| crystal | space group | case | method | remark | result | expt. |
|---|---|---|---|---|---|---|
| VSnSe4 | - | sheet | PBE | - | work function Φ 5.39 eV | - |
| CdS2V2O10 | Fddd | - | PBE+U | - | formation energy from the elements -1.93 eV atom⁻¹ | - |
| Ca3CTe | Pm-3m | uniaxial [001] strain of -2.25%, laterally clamped | PBEsol | - | mean nearest-neighbour (NN) spacing 2.655 Å; shortest Te nearest-neighbour distance 3.467 Å; first-shell Te bond distance (max.) 3.507 Å | - |
| PbMgI4 | R-3m | - | LDA | doubtful: it includes the strain energy of another functional's geometry | formation energy from the elements -0.93 eV atom⁻¹ | - |
| HfGeSi | Fdd2 | - | PET-MAD-S 1.6 (machine-learned potential) | - | cell volume per atom 16.9 Å³/atom | - |
| TaMoS4 | P-6m2 | - | rev-vdW-DF2 | - | B_0 62 GPa | - |
| LaLuO3 | I4/mcm | - | PBE0 | - | calculated band gap 5.08 eV | LaLuO3 (Pnma): optical gap 5.6 eV (at an unstated temperature, on a single crystal) |
| Hf3VS8 | P2/m | - | LDA | - | average DOS within approximately ±0.4 eV of the Fermi level 0.323 states/eV per atom; spin polarization near the Fermi level 61.61 %; largest atomic spin magnetic moment 0.969 μB | - |
| ordered Sn0.375Si0.625 | R3m | +2% (0001) biaxial strain | PBE | - | cell volume per atom 26.8 Å³/atom | - |
| TiCo2Al2 | I4/mmm | +1% (001) biaxial strain | PBE | - | cell volume per atom 13.5 Å³/atom | - |
| Au3TaS2Te2 | Cmm2 | - | LDA | - | aggregate shear-wave velocity V_S 1.565 km s⁻¹; Debye temperature from elastic constants 174.4 K | - |
| In3AlP3As | Amm2 | P = 2 GPa | PBE | - | average DOS within approximately ±0.2 eV of the Fermi level 0.498 states/eV per atom | - |
| CdHg2ZnS4 | Amm2 | +3% (100) biaxial strain | Stillinger-Weber (force field) | - | cell volume per atom 24.5 Å³/atom | - |
| Pd6SnGeSi | P-6 | - | r²SCAN | doubtful: it includes the strain energy of another functional's geometry | formation energy from the elements -0.58 eV atom⁻¹ | - |
| InNi3 | I4/mmm | - | SevenNet-l3i5 (machine-learned potential) | without LO-TO splitting | top zone-centre optical mode 239 cm-1 | - |
| Ti3MoSi3Ge | Pm | -1.5% (001) biaxial strain | PBE | - | first-shell Mo bond distance (max.) 2.767 Å; perpendicular strain ε_⊥ along the (001) normal 1.782 % | - |
| Pb2Cd2S3Se | P3m1 | - | HSE06@PBE | - | calculated E_g^dir 2.092 eV | - |
| Hf2SnS3Se3 | - | two-dimensional (2D) nanosheet, isotropic in-plane strain of -3% | HSE06@PBE | - | IP 6.14 eV | - |
| Hf3ZrO8 | P-4m2 | - | HSE06@PBE | - | calculated band gap 6.41 eV | - |
| B1 barium selenide | - | +2.4% (001) biaxial strain | rev-vdW-DF2 | - | cell volume per atom 38.0 Å³/atom | unstrained BaSe (Fm-3m): volume 35.94 Å³/atom (diffraction) |
| Mo3ReS8 | Pmm2 | +1% uniaxial strain along [100] | PBE+D3(BJ) | - | cell volume per atom 17.2 Å³/atom | - |
| Ba2HgCdO4 | P4/mmm | - | PBEsol | - | formation energy from the elements -1.65 eV atom⁻¹ | - |
| Ge2SSe | P21/m | +1.5% uniaxial strain along [010], other dimensions held | GW (G0W0@PBE) | - | calculated E_g^dir 1.424 eV | unstrained Ge2SSe (alloy, Pnma): smallest direct gap 1.38 eV (polarised absorption and photoreflectance) |
| Sn3SiC2 | P3m1 | at 4 GPa | LDA | - | cell volume per atom 17.0 Å³/atom | - |